Simulation summary

Task: estimate the HSE06 result for ScSbS3 [Pnma].
Answer: volume 23.7 Å³/atom

Task: estimate the r2SCAN result for Ho2Sn2O7 [Fd-3m].
Answer: volume 12.6 Å³/atom

Task: estimate the r2SCAN result for MgZn23Ga24O24N24 [Cm].
Answer: volume 11.7 Å³/atom

Task: estimate the r2SCAN result for PtHg3Ag8Ge4Te8S8 [C2].
Answer: volume 26.7 Å³/atom

Q: What does r2SCAN give for GaSr3Ge3 [Imm2]?
A: The volume is 27.2 Å³/atom.

Q: What does r2SCAN give for Ca3RhGa3 [C2/m]?
A: The volume is 23.4 Å³/atom.

Task: estimate the r²SCAN+rVV10 result for GaHgSbTe [P222_1].
Answer: volume 31.8 Å³/atom

Task: estimate the r²SCAN+U+rVV10 result for MnBaTeO6 [P312].
Answer: volume 14.5 Å³/atom

Q: What does r2SCAN give for Os3Cr [P6_3/mmc]?
A: The volume is 13.5 Å³/atom.

Task: estimate the r2SCAN result for HfZr2Se6 [P-3m1].
Answer: volume 26.8 Å³/atom

Task: estimate the r2SCAN result for Rh15NbCo8S32 [Cm].
Answer: volume 16.9 Å³/atom

Task: estimate the r2SCAN result for τ-Ni21Sc2B6.
Answer: volume 9.9 Å³/atom
Measurements on it find a volume of 10.25 Å³/atom (293 K, diffraction).

Task: estimate the HSE06 result for Al2MgB28 [P1].
Answer: volume 7.8 Å³/atom

Q: What does HSEsol give for Be26BiSe27 [F-43m]?
A: The volume is 17.3 Å³/atom.

Task: estimate the r2SCAN result for Ni4FeGd [Cmmm].
Answer: volume 13.8 Å³/atom

Task: estimate the r²SCAN+rVV10 result for BTe [P6_3/mmc].
Answer: volume 20.8 Å³/atom

Task: estimate the r2SCAN result for NbTaO4 [Cmmm].
Answer: volume 11.8 Å³/atom

Task: estimate the r²SCAN+rVV10 result for Sn4Au5 [I4/m].
Answer: volume 23.6 Å³/atom

Q: What does r2SCAN give for ZnTi2Ge3 [Amm2]?
A: The volume is 15.7 Å³/atom.

Q: What does r²SCAN+rVV10 give for AgIn5Se8 [P-42m]?
A: The volume is 28.2 Å³/atom.
As measured, AgIn5Se8 (P-42m) has a volume of 27.86 Å³/atom (diffraction).

Q: What does r2SCAN give for TaTi4C5 [I4/mmm]?
A: The volume is 10.4 Å³/atom.

Q: What does r2SCAN give for Be4RuMn [F-43m]?
A: The volume is 9.3 Å³/atom.

Q: What does r2SCAN give for IrLiB [Fddd]?
A: The volume is 12.2 Å³/atom.
As measured, it has a volume of 12.21 Å³/atom (diffraction).

Task: estimate the B3LYP result for Zn15GeO16 [Cm].
Answer: volume 12.4 Å³/atom

Task: estimate the r2SCAN result for Ge2TeSe [Pm].
Answer: volume 26.3 Å³/atom

Q: What does r2SCAN give for CaTlBr3 [Cmcm]?
A: The volume is 32.8 Å³/atom.

Task: estimate the r²SCAN+rVV10 result for Co6FeMn [Amm2].
Answer: volume 11.2 Å³/atom

Task: estimate the r2SCAN result for ZrThC2 [R-3m].
Answer: volume 16.1 Å³/atom

Q: What does r2SCAN give for InCu2Lu2 [P4/mbm]?
A: The volume is 19.8 Å³/atom.

Q: What does r²SCAN+rVV10 give for AgCu2SbSe4 [I-4]?
A: The volume is 23.8 Å³/atom.

Task: estimate the PBEsol result for Ta8Ti7LaC16 [P-1].
Answer: volume 11.0 Å³/atom

Q: What does r2SCAN give for CuRh2O4 [I41/amd]?
A: The volume is 10.9 Å³/atom.
Experiment gives it a volume of 10.76 Å³/atom (295 K, diffraction).